First-principles data

compound  symmetry  system  method  remark  result  measured
orthorhombic C2Cl2FNS  P212121, orthorhombic  (001) in-plane biaxial strain of +1.2%  HSE06+D3  -  longest distance from Cl to its first shell of neighbours 1.750 Å; strain normal to the (001) plane -0.895 %  -
tetragonal Ca-Mg-Ni-Ga compound CaMgNiGa2  P4/mmm, tetragonal  -  HSE06  -  density of states within about 0.2 eV of the Fermi level 0.342 states/eV per atom  -
SnSeO  P31  -0.5% biaxial strain in the (0001) plane  r²SCAN  -  volume 25.2 Å³/atom  -
orthorhombic carbon ditelluride (CTe2)  Cmce, orthorhombic  -  r2SCAN+rVV10  -  density 4.431 g/cm³; mean distance to the nearest neighbour 1.909 Å; lattice constant a 6.950 Å; lattice constant b 6.299 Å; lattice constant c 9.150 Å; shortest distance from Te to another atom 1.909 Å  -
tetragonal W-Ir-Cu-Ni compound W2Ir4CuNi  P4/nmm, tetragonal  -  r²SCAN  -  lattice constant a 3.892 Å; lattice constant c 14.69 Å; density 18.79 g/cm³; mean distance to the nearest neighbour 2.674 Å; shortest distance from Ni to its first shell of neighbours 2.670 Å; longest distance from Ni to its first shell of neighbours 2.752 Å  -
monoclinic C3H5N3O4  Cc, monoclinic  6 GPa  PET-MAD-S 1.6+D3(BJ) (machine-learned potential)  without LO-TO splitting  highest zone-center phonon 3391 cm-1  C3H5N3O4 (Cc) at ambient pressure: highest zone-centre phonon 3142 cm⁻¹ (infrared)
tetragonal Eu-Ag-Al compound EuAgAl3  I4mm, tetragonal  -  PBEsol+U  -  density of states within about 0.2 eV of the Fermi level 0.401 states/eV per atom; spin polarisation near the Fermi level 3.78 %; largest spin moment on one atom 6.720 μB  -
trigonal strontium cobalt gallium oxide SrCoGaO6  P312, trigonal  -  PET-OMat-S (machine-learned potential)  -  lowest optical phonon at the zone centre (negative if imaginary) 114.8 cm⁻¹  -